DFT results

1. molybdenum monophosphide (P-6m2, hexagonal), -1% biaxial strain in the (11-20) plane: DFT (PBEsol) electronic DOS in a window of about ±0.2 eV centered on the Fermi energy 0.390 states/eV per atom, Fermi velocity averaged over the Fermi surface 6.226 10⁵ m/s, strain-induced change in total energy 4.491 meV/atom, average in-plane normal stress (+ tensile, − compressive) -4.936 GPa
2. Ge2 In1 Te3 (Immm, orthorhombic), +3% biaxial strain in the (001) plane, other dimensions held: DFT (PBEsol) electronic DOS in a window of about ±0.2 eV centered on the Fermi energy 0.391 states/eV per atom, strain-induced change in total energy 17.46 meV/atom, average in-plane normal stress (+ tensile, − compressive) 3.240 GPa
3. Ti3Nb3Pt2 (Pmm2): DFT (PBEsol) electronic DOS in a window of about ±0.2 eV centered on the Fermi energy 0.689 states/eV per atom, G$_{Hill}$ 97.55 GPa, polycrystalline Young's modulus (Hill) 252.0 GPa, Poisson's ratio from the Hill-averaged bulk and shear moduli 0.292, polycrystalline longitudinal elastic wave velocity v$_l$ 5.646 km s⁻¹, v$_t$ (polycrystal) 3.061 km s⁻¹
4. Zr3PO (R-3): r2SCAN meta-GGA electronic DOS in a window of about ±0.2 eV centered on the Fermi energy 0.360 states/eV per atom
5. intermetallic Nb$_3$Mn$_2$Ag (P4/mmm, tetragonal): rev-vdW-DF2 electronic DOS in a window of about ±0.2 eV centered on the Fermi energy 0.685 states/eV per atom
6. hcp Ru (P63/mmc): GW (G₀W₀@PBEsol) electronic DOS in a window of about ±0.2 eV centered on the Fermi energy 0.756 states/eV per atom, Fermi velocity averaged over the Fermi surface 6.762 10⁵ m/s
7. neptunium monosulfide (Fm-3m, cubic), +2.4% biaxial strain in the (001) plane, other dimensions held: DFT-LDA electronic DOS in a window of about ±0.2 eV centered on the Fermi energy 3.459 states/eV per atom, Fermi velocity averaged over the Fermi surface 1.005 10⁵ m/s, spin polarisation near the Fermi level 79.84 %, largest single-site spin moment (m$_{max}$) 3.419 μB; vs experiment: unstrained NpS (Fm-3m): ordered moment 0.9 μB (for Np)
8. tungsten vanadium chromium nitride (W$_3$VCrN$_5$) (R3m, rhombohedral): HSE06 hybrid DFT (remark: not the ground state) electronic DOS in a window of about ±0.2 eV centered on the Fermi energy 0.284 states/eV per atom, spin polarisation near the Fermi level 11.95 %, largest single-site spin moment (m$_{max}$) 2.613 μB
9. indium gold antimonide (InAu$_2$Sb) (P4/mmm, tetragonal): AM05 electronic DOS in a window of about ±0.2 eV centered on the Fermi energy 0.405 states/eV per atom, Fermi velocity averaged over the Fermi surface 10.48 10⁵ m/s
10. orthorhombic Ti$_3$Sn, at 8 GPa: DFT-LDA electronic DOS in a window of about ±0.2 eV centered on the Fermi energy 0.857 states/eV per atom
11. calcium magnesium gold silicide (CaMgAuSi$_2$) (I-4m2, tetragonal): DFT-LDA electronic DOS in a window of about ±0.2 eV centered on the Fermi energy 0.212 states/eV per atom
12. intermetallic ZrVMoGa$_4$ (I-4m2, tetragonal): DFT (PBEsol) electronic DOS in a window of about ±0.2 eV centered on the Fermi energy 0.557 states/eV per atom
13. iron cobalt antimonide (FeCo$_6$Sb) (P4/mmm, tetragonal): DFT (PBEsol) electronic DOS in a window of about ±0.2 eV centered on the Fermi energy 1.365 states/eV per atom, spin polarisation near the Fermi level -52.22 %, largest single-site spin moment (m$_{max}$) 2.386 μB
14. intermetallic ScPtCuGa (F-43m, cubic): r2SCAN+SOC electronic DOS in a window of about ±0.2 eV centered on the Fermi energy 0.436 states/eV per atom, Fermi velocity averaged over the Fermi surface 5.698 10⁵ m/s
15. intermetallic TaNi$_4$ (I4/m, tetragonal): r2SCAN meta-GGA electronic DOS in a window of about ±0.2 eV centered on the Fermi energy 1.147 states/eV per atom
16. magnesium copper silicide (Mg$_2$Cu$_3$Si) (R-3m, rhombohedral): HSE06 hybrid DFT electronic DOS in a window of about ±0.2 eV centered on the Fermi energy 0.209 states/eV per atom